Computed values

crystal, space group, case, method, remark, result, experimental value
ordered Cd0.25Zn0.75Se0.75Te0.25, "R3m, #160", -, DFT (PBEsol), -, electron effective mass m* 0.08 mₑ, -
TiIrBi, "F-43m, #216", -, DFT (PBEsol), -, wavenumber of the lowest-lying optical phonon at the Brillouin zone centre (negative if imaginary) 165.3 cm⁻¹; linear birefringence (e-ray index minus o-ray index) 0.000, -
HfV3P2, "I4mm, #107", -1.5% biaxial strain in the (110) plane, HSE06 hybrid DFT, -, calculated energy band gap 0.00 eV, -
La3Ga2, "I4/mmm, #139", +3% biaxial strain in the (001) plane, DFT (PBEsol), -, DOS within ~0.2 eV of E_F 1.172 states/eV per atom; mean in-plane normal stress in the tension-positive convention 0.858 GPa, -
MnNi2Al, "Fm-3m, #225", -, r2SCAN meta-GGA, -, E_f -0.51 eV per atom, "MnNi2Al (alloy, Pm-3m): formation enthalpy = -0.3317 eV/atom (high-temperature direct reaction calorimetry)"
Cs2GeS3, "C2/m, #12", -, r2SCAN+D3(BJ)-ATM, doubtful, hole eff. mass (directional harmonic avg.) 2.038 mₑ, -
SrRuRhP2, "I-4m2, #119", -, DFT (PBEsol), -, bulk modulus B_0 96 GPa, -
RhAl7, "P4/mmm, #123", -, r2SCAN-L, -, DOS within ~0.2 eV of E_F 0.335 states/eV per atom, -
Y2PtAu, "Fm-3m, #225", -, mBEEF, -, DOS within ~0.2 eV of E_F 0.612 states/eV per atom; ⟨v_F⟩ 6.462 10⁵ m/s, -
HfPbSe3Te, "P3m1, #156", -, r2SCAN+rVV10, -, DOS within ~0.2 eV of E_F 0.163 states/eV per atom, -
YNi2Al, P63/mmc, on the lattice of ScNi2Al, DFT (PBEsol), -, intrinsic resistivity at 300 K 15.6 uOhm cm, -
ThSe2Cl2, C2/m, -3% biaxial strain in the (001) plane, r2SCAN+D3(BJ), -, energy difference ΔE with respect to the unstrained lattice 11.75 meV atom⁻¹; mean in-plane normal stress in the tension-positive convention -2.192 GPa, -
Sc3VO4Br4, "Fmm2, #42", -, r2SCAN+D3(BJ), -, net magnetization 0.17 Bohr magnetons per atom, -
ordered Mo0.5W0.5Al2, "Cmmm, #65", -, HSE06 hybrid DFT, -, calculated energy band gap 0.00 eV, -
ScGaAlN3, "Imm2, #44", at 2.5 GPa, DFT-LDA, -, calculated minimum direct band gap 1.984 eV, -
BaSrBiAsO6, "R3, #146", -, HSE06 hybrid DFT, -, calculated minimum direct band gap 3.895 eV, -
Zr4AgCu, "P4/mmm, #123", -, DFT (PBEsol), -, c33 144.8 GPa; c44 69.05 GPa; ν_VRH 0.333; polycrystalline longitudinal sound velocity 4.790 km s⁻¹; transverse acoustic velocity v_T in polycrystalline form 2.400 km s⁻¹; Debye temperature Θ_D from the average sound velocity 297.1 K, -
Sr2HfAlO6, "Fm-3m, #225", -, HSE12+SOC, -, atomic volume 12.3 Å³ per atom, -
V6CN2, "P-31m, #162", -, SevenNet-0 (machine-learned potential), -, E_f -0.85 eV per atom, -
Ti3AuN, "Pm-3m, #221", +2% biaxial strain in the (001) plane, r2SCAN meta-GGA, without LO-TO splitting, highest phonon wavenumber at q = 0 (without LO–TO splitting) 680 cm⁻¹, -
Mo2Ru3, "I4/mmm, #139", -, DFT (PBEsol), doubtful: the cell is unstable against strain in DFT, c11 236.8 GPa; c12 417.6 GPa; c13 215.1 GPa; c33 353.4 GPa; c44 103.3 GPa, -
W3Ir5, "Amm2, #38", -, r2SCAN meta-GGA, -, wavenumber of the lowest-lying optical phonon at the Brillouin zone centre (negative if imaginary) 101.0 cm⁻¹, -
Ca2Zn2SiAs, P-6m2, -, DFT (PBEsol), -, DOS within ~0.2 eV of E_F 0.535 states/eV per atom; Voigt–Reuss–Hill shear modulus 31.41 GPa; Young's modulus E in the Hill approximation 79.17 GPa; c11 127.7 GPa; c12 49.16 GPa; c13 33.42 GPa, -
Co2AlSi2, "P-3m1, #164", +1% biaxial strain in the (0001) plane, r2SCAN meta-GGA, -, strain perpendicular to the (0001) plane -0.474 %, -
Si7C, "P-4m2, #115", +1% biaxial strain in the (001) plane, GFN1-xTB (tight binding), -, energy difference ΔE with respect to the unstrained lattice 1.827 meV atom⁻¹; mean in-plane normal stress in the tension-positive convention 1.608 GPa, -
Cs5H4F, "R-3m, #166", -, OFR2, -, hole eff. mass (directional harmonic avg.) 1.137 mₑ, -
PdNi2AgSn2, "Cmmm, #65", -, optB88-vdW, -, wavenumber of the lowest-lying optical phonon at the Brillouin zone centre (negative if imaginary) 21.87 cm⁻¹, -
CrFeSe2, "P-4m2, #115", -, r2SCAN+rVV10, not the ground state; doubtful, E_f -0.24 eV per atom, -
zinc indium selenide, "R3m, #160", -, TASK, -, hole eff. mass (directional harmonic avg.) 0.344 mₑ, -
AgHg2BSe4, "I-4, #82", -1.6% biaxial strain in the (001) plane, r2SCAN meta-GGA, -, cell length a 5.715 angstrom; unit-cell parameter c 11.70 angstrom; ρ 7.263 g/cm³; mean NN distance 2.296 angstrom; shortest Hg nearest-neighbour distance 2.675 angstrom; longest Hg–neighbour distance in the first coordination sphere 2.702 angstrom, -
tellurium, "P3121, #152", -, PET-OMat-S (machine-learned potential), -, atomic volume 35.2 Å³ per atom, volume = 33.99 Å³/atom (diffraction)
ordered Mg0.5Hg0.5S, "Pmmn, #59", -, HSE06 hybrid DFT, doubtful, calculated energy band gap 0.39 eV, -